## GaAlAsSb (R3m)
PBE results
remark: doubtful: the gap is so narrow that the bands may be inverted
direction-averaged hole mass mh (harmonic mean): 0.084 mₑ

## AgCuCl2 (P3m1), (0001) biaxial strain, ε∥ = +3.6%, ε⊥ = 0
AM05 results
remark: without LO-TO splitting
ω_max(Γ): 220 cm^-1

## HgZn2Te3 (P63mc)
Stillinger-Weber (force field) results
softest optical mode frequency at q = 0 (negative if unstable): 20.90 cm^-1

## TiTaGe2 (Pmm2), under biaxial strain of -1% in the (100) plane
PBEsol results
remark: doubtful
strain energy: 2.361 meV/atom

## CuAu-ordered AgInSe2 (P-4m2), under biaxial strain of +1.5% in the (110) plane
PBEsol results
remark: without LO-TO splitting
ω_max(Γ): 205 cm^-1
expt.: unstrained AgInSe2 (I-42d): highest zone-centre phonon 219 cm⁻¹ (single crystal, polarised far-infrared reflectivity at room temperature)

## Hf3Al3C5 (P63/mmc)
r2SCAN results
volume per atom: 11.9 A^3/atom

## InB2N3 (C2/m)
LDA results
density of states within about 0.4 eV of the Fermi energy: 0.086 states/eV per atom

## AlTaO4 (Pbcn), -1.6% biaxial strain in the (010) plane
MACE-MPA-0 (machine-learned potential) results
softest optical mode frequency at q = 0 (negative if unstable): 88.89 cm^-1

## BaSb2 (P21/m), under biaxial strain of +3% in the (001) plane
LDA results
volume per atom: 34.0 A^3/atom

## BiAlSb2 (P-4m2)
MACE-MPA-0+D3(BJ) (machine-learned potential) results
remark: without LO-TO splitting
ω_max(Γ): 291 cm^-1

## InLi3O2 (R-3m), under an applied pressure of 7.5 GPa
PBEsol results
remark: without LO-TO splitting
ω_max(Γ): 885 cm^-1

## BAlNSb (Pmm2), under an applied pressure of 12 GPa
PBEsol results
cell parameter a: 2.738 Å
b lattice parameter: 3.680 Å
c-axis lattice parameter: 5.168 Å
D_calc: 5.535 g/cm3
average distance from each atom to its closest neighbor: 1.846 Å
shortest N–X distance (X in the first shell): 1.559 Å

## Hf3SnS8 (P-3m1)
HSE06@PBE results
computed lowest direct bandgap: 2.548 eV

## LiAg (P3m1), +1% uniaxial strain along [11-20]
PET-OMat-S (machine-learned potential) results
strain energy: 0.043 meV/atom
uniaxial tensile stress (negative in compression): 0.284 GPa

## Pb2TiZrO6 (P4/mmm), under an applied pressure of 4.5 GPa
PBEsol results
cell parameter a: 4.022 Å
c-axis lattice parameter: 7.961 Å
D_calc: 8.376 g/cm3
average distance from each atom to its closest neighbor: 2.124 Å
average Pb-site bond length (12 nearest neighbors): 2.835 Å

## CoFe (R-3m)
r2SCAN+rVV10 results
magnetization M: 2.30 μB per atom
expt.: CoFe (CuZn type, Pm-3m): saturation moment per atom 2.35 μB (0 K, ordered state)

## Ir (Fd-3m)
PBE results
density of states within about 0.2 eV of the Fermi energy: 1.794 states/eV per atom
total energy with respect to the face-centered cubic phase: 767.1 meV/atom

## Sr2YInTe5 (Cmc21)
PET-OMAD-S (machine-learned potential) results
isotropic shear modulus μ (Hill approximation): 17.78 GPa
isotropic Young's modulus in the Voigt–Reuss–Hill (VRH) scheme: 45.30 GPa
Hill-averaged Poisson ratio: 0.274
longitudinal acoustic velocity (polycrystalline average): 3.160 km/s
speed of sound (shear waves, polycrystal): 1.763 km/s
Debye temperature derived from elastic moduli: 182.6 K

## HfSSe, atomically thin sheet
PBE results
electron affinity: 4.96 eV

## MgCdZn2O4 (P3m1), under biaxial strain of +2.25% in the (0001) plane
r2SCAN results
strain energy: 6.770 meV/atom
mean biaxial stress (tension positive): 3.665 GPa

## Ge11Si (Cm), under biaxial strain of -1% in the (010) plane
PET-OMAD-S (machine-learned potential) results
volume per atom: 22.2 A^3/atom

## Li4AsCl (R-3m)
HSE06@PBE results
computed E_gap: 1.06 eV

## MgCdZnO3 (P3m1)
HSE06@PBE results
computed lowest direct bandgap: 1.960 eV

## CdGeAs2 (Aem2)
PBEsol results
D_calc: 5.508 g/cm3
average distance from each atom to its closest neighbor: 2.469 Å
cell parameter a: 8.371 Å
b lattice parameter: 8.352 Å
c-axis lattice parameter: 11.55 Å
expt.: CdGeAs2 (chalcopyrite, I-42d): density 5.6 g/cm³ (pycnometric)